With r²SCAN+U, we obtain for Mg4VO5 in I4/m, tetragonal (temperature: 300) (remark: without scattering by spins) a lattice thermal conductivity along the most conductive direction at 300 K (BTE, r2SCAN+U) of 34.04 W/m-K, a directionally averaged isotopically pure lattice thermal conductivity κ_lat at 300 K from the Boltzmann transport equation with r²SCAN+U of 35.07 W/m-K, an a-axis lattice thermal conductivity κ_lat at 300 K (r2SCAN+U, phonon BTE) of 33.01 W/m-K, a lattice thermal conductivity along the b axis at 300 K (BTE, r2SCAN+U) of 33.01 W/m-K and a lattice thermal conductivity along the c axis at 300 K (BTE, r2SCAN+U) of 34.04 W/m-K.

With rev-vdW-DF2, we obtain for TiAs2Se2 in R-3m a net spin moment of 0.00 μB/atom.

With r2SCAN, we obtain for ScTa2CN2 in R-3m, rhombohedral an E_f of -1.41 eV/atom.

Calculations on CdIn4P4S in R3m, rhombohedral (temperature: 300) with Boltzmann equation in r²SCAN yield a r²SCAN-calculated mean κph at 300 K of 21.0 W/m-K, a minimum principal component of κph(300 K) from the BTE at the r²SCAN level of 16.65 W/m-K, a κph anisotropy ratio (max/min, 300 K, r2SCAN-BTE) of 1.39, a mean relative phonon linewidth at 300 K (BTE, r2SCAN) of 0.48 % and a coherence fraction κC/(κP + κC) at 300 K from r2SCAN BTE calculations of 0.36 %.

Calculations on TiTaPt4Zn2 in P4/mmm with r2SCAN yield a V/N of 15.0 A^3/atom.

Calculations on Cu2Zn3Se5 in R3m, rhombohedral with r2SCAN yield a G of 23 GPa and an E-modulus of 63 GPa.

Calculations on Ti3Pd2CuO in Fd-3m, cubic with r2SCAN yield an incompressibility of 187 GPa.

Calculations on TlMg2SbO6 in R3, rhombohedral (wavelength: 266, thickness: 1000, diameter: 30, bias: 2, gap: HSE06, bands: semilocal) with a photodiode's simulation (drift-diffusion, with HSE06's gap and AMSET on r²SCAN's bands) yield a photodiode f_3dB of 15.99 GHz, a quantum efficiency η at λ = 266 nm of 100 %, a product of 3 dB bandwidth and QE of 15.99 GHz and a photocurrent density at saturation of 1886.5 A/cm².

With r²SCAN+rVV10, we obtain for the (102) surface of Hg2TlBi2 in I4/mmm a specific surface energy of 0.42 J m⁻².

With r²SCAN+U, we obtain for Cu3GeO4 in C2/m, monoclinic a G of 48 GPa and an E-modulus of 128 GPa.

With r²SCAN+rVV10, we obtain for LaTh4GaAs4 in I4/m, tetragonal a computed Eg of 0.00 eV.

Calculations on PbGe5O12 in P2, monoclinic with r2SCAN yield an E_f of -1.61 eV/atom.

With HSE06, we obtain for TaIrSn in F-43m a V/N of 19.6 A^3/atom.

With r²SCAN+U, we obtain for MgCo2V2O8 in C2/m, monoclinic an incompressibility of 134 GPa.

With r2SCAN, we obtain for a (11-24)-oriented surface of ScHfB4 in P6/mmm, hexagonal a specific surface energy of 3.05 J m⁻².

Calculations on AgAu3Si4P4 in P6_3mc, hexagonal with r2SCAN yield a computed Eg of 0.92 eV.

With r2SCAN, we obtain for Fe3GaAsTe3 in P-3m1 an E_f of -0.14 eV/atom.

With HSE06, we obtain for MgPa2O6 in Immm, orthorhombic a V/N of 12.2 A^3/atom.

With r2SCAN, we obtain for ZrNb2Sn in P4_2/mmc, tetragonal a density ρ of 8.32 g/cm³, an energy relative to competing phases of 121 meV atom⁻¹, a cohesive energy Ec of 5.65 eV/atom and a DOS at EF of 1.40 per eV per atom.

Calculations on BeSeO4 (beryllium selenate) in I-4, tetragonal with r²SCAN+rVV10, at 300 K with vibrations yield a phonon-corrected volume V at 300 K from the r2SCAN meta-GGA of 12.69 A^3/atom.

With an optimally tuned hybrid, we obtain for chalcopyrite-type LiPN2 a computed Eg of 5.96 eV.

Calculations on 2H-LiTaSe2 (temperature: 300, bands: hse06, carriers: holes, doping: 19) with AMSET without the carriers' screening of phonons (r²SCAN's bands fitted to HSE06's, with spin-orbit coupling) yield an AMSET-calculated hole mobility μh at 300 K of 138 cm2/V·s, a hole drift mobility along the second-best axis at T = 300 K from AMSET of 175 cm2/V·s, a fraction of hole scattering due to polar phonons in the pure crystal at 300 K of 94 %, an inverse hole lifetime due to polar phonons in the impurity-free crystal at 300 K of 23.2 per ps, a hole mobility at p = 10¹⁹ cm⁻³ and 300 K (AMSET) of 76 cm2/V·s and a σ (p = 10¹⁹ cm⁻³, 300 K, AMSET) of 122 S/cm.

With r2SCAN, we obtain for InGa3N4 in P63mc a computed Eg of 1.53 eV. Experiment gives In0.25Ga0.75N (alloy, wurtzite, P63mc) a band gap of 2.71 eV (film, spectroscopic ellipsometry).

Calculations on a (103)-oriented surface of ScCu2Si2 in I4/mmm, tetragonal with r2SCAN yield a specific surface energy of 1.42 J m⁻².

Calculations on BaBeI4 in Pnma, orthorhombic with r²SCAN+rVV10 yield a density ρ of 4.48 g/cm³, an energy relative to competing phases of 36 meV atom⁻¹ and a cohesive energy Ec of 3.30 eV/atom.

With a thermal average over PBEsol's bands (fitted to HSE06's), we obtain for Sc4C3 in I-43d (carriers: electrons) a HSE06 conductivity effective mass of electrons of 0.394 mₑ.

With r2SCAN, we obtain for Ag2MgSiO4 in I-4 a G of 19 GPa and an E-modulus of 54 GPa.

Calculations on a (10-17)-oriented surface of V2Mo3 in R-3m, rhombohedral with r2SCAN yield a specific surface energy of 3.36 J m⁻².

Calculations on AgAl3Sb2Te2 in P-4m2, tetragonal with r²SCAN+rVV10 yield an incompressibility of 53 GPa.

Calculations on CuPtGe2O7 in C2/m, monoclinic with r²SCAN+U yield a net spin moment of 0.00 μB/atom.

Calculations on Mg4ScO5 in R-3m, rhombohedral with r2SCAN yield a plasma energy (minimum over polarisation directions) of 0.00 eV, an intermediate-to-maximum principal plasma frequency ratio of 1, a flat-surface solar absorptance of 61 %, a light transmittance τv of a layer of thickness 200 nm under daylight illumination of 1 %, a localised surface plasmon Q factor (−ε1/ε2) for 555 nm light of 0.16 and a power reflection coefficient at 555 nm of 31 %.

With HSEsol, we obtain for RbCuMg3Te4 in C2/m, monoclinic an E_f of -0.91 eV/atom.